Calculated properties

compound & symmetry & case & method & remark & result & observed \\
\hline
vanadium ruthenium cobalt silicide (VRuCoSi3) & Pmm2, orthorhombic & - & HSE & - & near-Fermi-level density of states (DOS, window half-width ≈ 0.2 eV) 0.358 states/eV per atom & - \\
AlGaSTeSe & P1, triclinic & P1-ordered, unlike-pair fraction 36% & M06 & - & calculated bandgap energy 3.55 eV & - \\
sodium beryllium lead phosphide (Na2BePbP2) & P3m1, trigonal & under biaxial strain of -3% in the (0001) plane & B1WC & - & calculated min. direct gap 1.015 eV; energy relative to the unstrained structure 18.70 meV atom⁻¹; avg. in-plane stress (+ = tension) -4.742 GPa & - \\
CdZnPbSe4 & I-4 & - & HSE & - & electron effective mass 0.14 m_e & - \\
Cd5Se4Te & Immm, orthorhombic & - & PET-OMat-S (machine-learned potential) & - & ΔHf -0.43 eV atom⁻¹ & - \\
barium chromium oxide (BaCrO4) & I4_1/a, tetragonal & uniaxially strained by -1.5% along [100], zero transverse strain & r²SCAN & - & electron effective mass 3.54 m_e & - \\
Bi2SbSe4 & Imma & - & HSE & without LO-TO splitting & top zone-centre optical mode 170 1/cm & - \\
scandium copper oxide (ScCu3O6) & Cmmm, orthorhombic & -1.5% [010] uniaxial strain & r²SCAN & - & near-Fermi-level density of states (DOS, window half-width ≈ 0.2 eV) 0.655 states/eV per atom; energy relative to the unstrained structure 1.957 meV atom⁻¹; uniaxial stress (tension positive) -3.877 GPa & - \\
La3Pt2CuIn3 & P-62m & - & GGA-PBEsol & - & mean atomic volume 23.0 Å^3/atom & - \\
α-Pd3Nb & - & under biaxial strain of +1.2% in the (001) plane & PET-MAD-S 1.6 (machine-learned potential) & - & mean atomic volume 15.5 Å^3/atom & unstrained Pd3Nb (I4/mmm): volume = 14.90 Å³/atom (diffraction) \\
NaSrRhF6 & P312 & +2.4% biaxial strain in the (0001) plane & TASK & doubtful & electron effective mass 6.86 m_e & - \\
scandium rhodium cobalt silicide (ScRhCoSi2) & C2, monoclinic & -0.5% [100] uniaxial strain & PET-OMat-S (machine-learned potential) & - & energy relative to the unstrained structure 0.271 meV atom⁻¹; uniaxial stress (tension positive) -1.209 GPa & - \\
Ir-Ag-Ni compound IrAg2Ni & I4/mmm, tetragonal & - & GGA-PBEsol & - & calculated bandgap energy 0.00 eV & - \\
Al4As3Sb & P-4m2, tetragonal & - & vdW-DF3-opt2 & - & mean atomic volume 24.7 Å^3/atom & - \\
silver tin chloride (AgSnCl3) & P1, triclinic & - & MACE-MPA-0 (machine-learned potential) & without LO-TO splitting & top zone-centre optical mode 232 1/cm & - \\
SnTi4Se6Te4 & P3m1, trigonal & - & rev-vdW-DF2 & - & ΔHf -0.81 eV atom⁻¹ & - \\